Calculated properties

Task: estimate the DFT (LDA) result for a Ta4Rh(110) slab in I4/m (5.0 Å film).
Answer: DOS within ~0.2 eV of EF 1.496 states/eV per atom

Q: What does DFT-PBEsol give for Ag2GeSbS4 in Pmn21?
A: The formation enthalpy is -0.16 eV atom⁻¹.

Q: What does hybrid DFT (HSE06) give for Tl2MnSnTe4 in I-42m (remark: not the ground state)?
A: The maximum spin magnetic moment on a single atom is 4.649 μ_B.

Q: What does HSE12 give for PtNiZn3 in C2/c?
A: The calculated Eg is 0.00 eV.

Task: estimate the DFT (r2SCAN) result for W replacing Zr (W_Zr) in ScHfZr2N in P2/m (1 in 12).
Answer: lattice parameter along the a axis 4.417 Å, b-axis lattice constant 4.627 Å, c lattice constant 4.532 Å, average distance from the dopant site to its 2 nearest neighbors 2.206 Å and per-atom volume change ΔV/V0 -1.635 %

Task: estimate the AM05 result for a neutral Ge-on-vanadium antisite defect (Ge_V) (site 3 of 4) in V6WGe in Amm2 (32-atom cell, from the pure elements) (remark: doubtful: it includes the strain energy of another functional's geometry).
Answer: E_f 0.20 eV

Task: estimate the WC result for Hf3Zr4TiN8 in Cm.
Answer: DOS within ~0.4 eV of EF 0.334 states/eV per atom

Q: What does rVV10 give for Co replacing Mo (Co_Mo) in epsilon-MoO3 (1 in 8)?
A: The calculated largest energy gap near the Fermi level is 0.598 eV and the calculated gap between the highest occupied and lowest unoccupied levels is 0.598 eV.
In the lab, undoped MoO3 (orthorhombic alpha-MoO3, Pnma) shows a band gap of 3.2 eV.

Task: estimate the MACE-MPA-0 (machine-learned potential) result for the (110) surface of WNi3Zn2 in P4/mmm (3.8 Å film).
Answer: specific surface energy 1.79 J/m²

Task: estimate the r²SCAN+D3(BJ)-ATM result for a neutral Cd monovacancy (V_Cd) (site 1 of 6) in Cd6S4SeTe in P3m1 (36-atom cell) (remark: doubtful: the moment doesn't fit the electron count, so bands are partly filled on this k-mesh).
Answer: total magnetic moment per cell 1.039 μ_B and maximum spin magnetic moment on a single atom 0.239 μ_B

Task: estimate the DFT (r2SCAN) result for Y2NiPdAs2 in Pmc21 (remark: doubtful).
Answer: V/N 19.1 Å^3/atom

Task: estimate the DFT-PBEsol result for La2MnPt4Si3 in P-4m2 (remark: not the ground state).
Answer: DOS within ~0.4 eV of EF 0.657 states/eV per atom, near-EF spin polarization -6.25 % and maximum spin magnetic moment on a single atom 3.445 μ_B